First-principles data

Measurements on SnK2Br6 (phase not stated) find a density of 3.783 g/cm³. Within PBE, tetragonal SnK2Br6 (space group P4/mnc, #128) is found to have an a-axis lattice constant of 7.551 Å, a c of 11.21 Å, a theoretical density of 3.514 g cm⁻³, an average nearest-neighbor distance of 2.842 Å, a min. Sn–1NN distance of 2.651 Å and a distance from Sn to its farthest first-shell neighbor of 2.660 Å.
Within PBE+D3, ZnMgO2 (space group P4/mmm, #123) (-4.5% [100] uniaxial strain) is found to have a strain energy per atom of 17.22 meV per atom and a uniaxial normal stress (compression negative) of -13.03 GPa.
SnTiPbSrO6 (space group P4/nmm, #129) was studied in LDA (remark: doubtful: it includes the strain energy of another functional's geometry), where its E − E(F-43m ordering) equals 10.36 meV per atom.
Experimentally, Nb (Im-3m) has a volume of 18.56 Å³/atom (diffraction). Within revPBE, hcp Nb (space group P63/mmc) is found to have a mean atomic volume of 19 A^3/atom.
Within PET-OMAD-S (machine-learned potential), Al4Sb3P (space group P-43m, #215) is found to have an arithmetic mean of the Voigt and Reuss shear moduli of 29.54 GPa, a VRH Young's modulus of 75.64 GPa, an elastic modulus C11 of 84.39 GPa, an elastic modulus C12 of 43.89 GPa, an elastic modulus C44 of 38.04 GPa and a ν_H of 0.280.
Experiment gives GaP (cubic, F-43m) a formation enthalpy of -0.529 eV/atom. Within PBEsol, wurtzite GaP (space group P63mc) is found to have a ΔH_f of -0.4 eV atom⁻¹.
Within LAK, SnCs2GeI6 (space group P4/m, #83) (uniaxial [001] strain of -3%, laterally clamped) (remark: doubtful: it includes the strain energy of another functional's geometry) is found to have a strain energy per atom of 9.549 meV per atom.
CoCuSi4 (space group R-3m) (+1.5% biaxial strain in the (0001) plane) was studied in BLYP, where its DOS within ~0.2 eV of E_F equals 0.321 states/eV per atom, its strain energy per atom equals 4.023 meV per atom and its half-trace of the in-plane stress tensor (compression negative) equals 2.796 GPa.
Li2MnO2 (space group P-3m1) (+1.5% uniaxial strain along [0001], other dimensions held) was studied in PBEsol (remark: without LO-TO splitting), where its ω_max(Γ) equals 563 cm⁻¹.
MoWS3Se (space group Cm, #8) (shear strain of +6.75% between the [001] and [010] directions) was studied in GFN1-xTB (tight binding) (remark: doubtful: it relaxed to a cell whose proportions differ from the given one's by over 8%), where its strain energy per atom equals 17.36 meV per atom and its shear component of the stress tensor equals 4.668 GPa.
As measured, HfS2 (1T, P-3m1) has a highest zone-centre phonon of 337.4 cm⁻¹ (single crystal, 300 K, Raman scattering). HfS2 (space group Pa-3, #205) was studied in PET-MAD-S 1.6 (machine-learned potential) (remark: without LO-TO splitting), where its ω_max(Γ) equals 367 cm⁻¹.
Experimentally, unstrained GaN (β, F-43m) has a band gap of 3.23 eV (300 K, direct). zincblende GaN (space group F-43m, #216) (uniaxial [001] strain of +2.25%, laterally clamped) was studied in PBE0@PBE, where its theoretical bandgap energy equals 3.2 eV.